Ca6SeTe5 (C2/m, monoclinic) by PET-MAD-S 1.6+D3(BJ) (machine-learned potential) -> atomic volume 30.8 Å³/atom
ordered Nb3Te0.5S0.5 (Pm-3, cubic) by vdW-DF3-opt2 -> atomic volume 17.2 Å³/atom
Fe9S8 (Fm-3m) by SevenNet-l3i5 (machine-learned potential) -> atomic volume 14.0 Å³/atom
HoRu2Si2 (I4/mmm, tetragonal) by PET-OMat-S (machine-learned potential) -> atomic volume 16.6 Å³/atom; vs measured: volume 16.37 Å³/atom (diffraction)
Ti6C2O (P4_2/mnm, tetragonal) by r2SCAN+D3(BJ)-ATM -> atomic volume 12.6 Å³/atom
W3Mo2Ni (Amm2, orthorhombic) by PET-OMat-S (machine-learned potential) -> atomic volume 15.2 Å³/atom
ordered Sn3.5Ge0.5Si3C (Pm, monoclinic) by SevenNet-l3i5 (machine-learned potential) -> atomic volume 24.2 Å³/atom
ordered Sn0.125Ge0.875S0.25Se0.5Te0.25 (I4mm, tetragonal) by PBEsol -> atomic volume 23.0 Å³/atom
YCo4Sn6 (I-42m, tetragonal) by r²SCAN -> atomic volume 18.8 Å³/atom
Y5GeTe4 (I4/m, tetragonal) by r2SCAN+rVV10 -> atomic volume 28.3 Å³/atom
In2S2Se (R-3m, rhombohedral) by rVV10 -> atomic volume 24.2 Å³/atom
Sc6Sn2O (Fm-3m) by r²SCAN -> atomic volume 19.9 Å³/atom
Pd3PtCu4 (Im-3m, cubic) by EAM (force field) -> atomic volume 13.3 Å³/atom
CsRbIn2Br4 (C2) by r²SCAN -> atomic volume 40.6 Å³/atom
BaZn (P6_3/mmc, hexagonal) by PBEsol -> atomic volume 37.4 Å³/atom
Ti3Nb2C2N3 (I4/mmm, tetragonal) by r²SCAN -> atomic volume 10.3 Å³/atom
TiRh3 (P6_3/mmc, hexagonal) by SevenNet-0 (machine-learned potential) -> atomic volume 14.4 Å³/atom; vs measured: TiRh3 (Pm-3m): volume 13.96 Å³/atom (diffraction)
BaCaPb (Pnma) by PET-OMat-S (machine-learned potential) -> atomic volume 39.8 Å³/atom
Ti5RhSb2 (I4/mcm) by PBEsol -> atomic volume 17.3 Å³/atom; vs measured: volume 18.26 Å³/atom (diffraction)
ordered Nb0.75Ta0.25W1.5Mo0.5 (Immm, orthorhombic) by HSE06 -> atomic volume 16.3 Å³/atom
Rh4Co (I4/mmm) by PBEsol -> atomic volume 12.9 Å³/atom
Yb5Si3 (P63/mcm) by r²SCAN -> atomic volume 25.2 Å³/atom
TaNb6Mo2 (C2/m, monoclinic) by r²SCAN -> atomic volume 17.4 Å³/atom
Ti2RuSi2 (P4/mbm, tetragonal) by PET-OMat-S (machine-learned potential) -> atomic volume 14.7 Å³/atom
Mg4YCu2 (R-3m, rhombohedral) by SevenNet-0 (machine-learned potential) (remark: doubtful: it relaxed to a cell whose proportions differ from the given one's by over 8%) -> atomic volume 19.9 Å³/atom
ordered Cd0.2Zn0.8Se0.2S0.6Te0.2 (C2, monoclinic) by r²SCAN -> atomic volume 22.9 Å³/atom
Sc2Pd5PtSi (Cm, monoclinic) by PBEsol -> atomic volume 16.1 Å³/atom
In3Ga5Al2As2Sb8 (Pm) by PET-OMat-S+D3(BJ) (machine-learned potential) -> atomic volume 29.5 Å³/atom
Rb3NbSeSTe2 (Cm) by PBEsol -> atomic volume 38.0 Å³/atom
Zn2In4Se7S (Pm) by rev-vdW-DF2 -> atomic volume 26.2 Å³/atom
BaPb2Sc4O9 (R-3m) by HSE06 -> atomic volume 14.1 Å³/atom
Y6Rh5Ga (Immm, orthorhombic) by PBEsol -> atomic volume 19.8 Å³/atom